formula & space group & system & theory & remark & result & expt. \\
\hline
AlCu & I4_1/amd, #141 & - & PET-OMAD-S (machine-learned potential) & - & volume per atom 13.1 Å³ per atom & AlCu (C2/m): volume 14.03 Å³/atom (diffraction) \\
Cs3Ag3Sb2 & R-3m, #166 & - & r²SCAN & - & min. optical phonon freq. at Γ (imag. as negative) 26.24 cm-1; ⟨ε∞⟩ 6.476; long-wavelength refractive index n∞ averaged over polarisation directions 2.545 & - \\
Ga5N4Sb & R3m, #160 & - & PBEsol & without LO-TO splitting & highest-frequency Γ mode without LO–TO splitting 689 cm-1 & - \\
TiTa2W3 & P2/m & - & PBEsol & - & calculated energy band gap 0.00 eV & - \\
MoBr6 & R-3, #148 & - & rVV10 & - & calculated Eg (direct) 0.178 eV & - \\
V3Cr & P4/mmm, #123 & - & r²SCAN & - & calculated density 6.690 g/cm³; ⟨dNN⟩ 2.530 Å; a-axis lattice constant 2.927 Å; c 5.936 Å; mean radius of the first coordination shell around the vanadium site 2.704 Å & - \\
SbSe & P-3m1, #164 & - & r2SCAN+D3(BJ) & - & volume per atom 27.8 Å³ per atom & - \\
In7PSb6 & I-4m2, #119 & - & PBEsol & - & volume per atom 33.2 Å³ per atom & - \\
CaSn2Se2S & Amm2 & - & PET-OMat-S (machine-learned potential) & - & ΔHf -0.96 eV atom⁻¹ & - \\
Cu6TaVTe8 & P-4m2, #115 & - & PBEsol & - & min. optical phonon freq. at Γ (imag. as negative) 36.28 cm-1 & - \\
LaScNb2O8 & I-4, #82 & - & PBEsol & doubtful & conduction-band effective mass 4.33 m₀ & - \\
sulfurous anhydride & Ama2, #40 & - & r2SCANh & - & calculated energy band gap 5.56 eV & - \\
Sn3Ge4C & P3m1, #156 & at 3 GPa & rev-vdW-DF2 & - & density of states within about 0.2 eV of the Fermi energy 0.095 states/eV per atom & - \\
Ti3C2 & P-3m1, #164 & - & PBEsol & - & density of states within about 0.2 eV of the Fermi energy 0.625 states/eV per atom; direction-averaged Drude plasma frequency 3.110 eV; ħω_p,ab 3.423 eV; free-carrier plasma energy in the c direction 2.363 eV; ρ0λ averaged over transport directions 15.94 10⁻¹⁶ Ω m²; (ρλ)_ab 13.01 10⁻¹⁶ Ω m² & - \\
YPd2Al3 & P6/mmm & - & PBEsol+SOC & - & calculated energy band gap 0.00 eV & - \\
Mg2Hg3Se3Te2 & R3m, #160 & ε_biax = -3% in the (0001) plane & PBEsol+D3(BJ) & - & strain energy 12.60 meV atom⁻¹; average of the two in-plane principal stresses (tension taken as positive) -2.297 GPa & - \\
Li2Ba2ZrS5 & C2/m & +1% biaxial strain in the (001) plane & evGW0@r2SCAN & - & calculated Eg (direct) 2.811 eV & - \\
Ti4Zn3 & P6/mmm, #191 & - & HSE06 & - & calculated energy band gap 0.00 eV & - \\
ilmenite-type calcium metastannate & - & uniaxially strained by -3% along [11-20] & rigid-ion Morse (force field) & - & strain energy 6.592 meV atom⁻¹; longitudinal stress in uniaxial tension (+) or compression (−) -5.115 GPa & - \\
RbGaGeCl6 & P312 & - & LDA & - & conduction-band effective mass 0.86 m₀ & - \\
GaBAsSb & I2_12_12_1, #24 & - & MS-PBEl & - & direction-averaged hole mass mh (harmonic mean) 0.157 m₀ & - \\
RuPdGe2 & P4/mmm, #123 & - & PBEsol & without LO-TO splitting & highest-frequency Γ mode without LO–TO splitting 240 cm-1 & - \\
Ca2CdSeO6 & R-3, #148 & - & PBEsol & doubtful: two programs disagree under PBEsol & calculated energy band gap 1.57 eV & - \\
SrLa2S2F4 & I4/mmm, #139 & - & PBEsol & - & conduction-band effective mass 0.54 m₀ & - \\
Cs2IrClBr5 & I4mm, #107 & - & r²SCAN & - & total magnetic moment per atom 0.11 μB per atom & - \\
CuPt3Al8 & Pm-3m & - & HSE06 & - & ΔHf -0.80 eV atom⁻¹ & - \\
SrSnO2 & Pmmn, #59 & - & r²SCAN & - & volume per atom 21.1 Å³ per atom & - \\
rock-salt zirconium(IV) carbide & Fm-3m, #225 & ε = +2% along [111], all other strain components zero & r²SCAN & - & ⟨dNN⟩ 2.372 Å; minimum first-shell coordination distance d_min of C 2.372 Å; longest C–neighbour distance in the first coordination sphere 2.372 Å & - \\
Sc3In3GaN7 & R3m & - & GW (G₀W₀@r2SCAN) & - & calculated Eg (direct) 2.319 eV & - \\
Cs2HfCl4Br2 & C2/m, #12 & +3% (100) biaxial strain, out-of-plane dimension fixed & PET-OMAD-S (machine-learned potential) & - & strain energy 3.947 meV atom⁻¹; average of the two in-plane principal stresses (tension taken as positive) 0.575 GPa & - \\
Hg3As2I2 & C2/m, #12 & at 1 GPa & r2SCAN+D3(BJ)+SOC & - & volume per atom 29.8 Å³ per atom & - \\
Ruddlesden-Popper Ba2ZrO4 & I4/mmm, #139 & uniaxially strained by +1% along [100] & HSE06 & - & calculated energy band gap 4.54 eV & - \\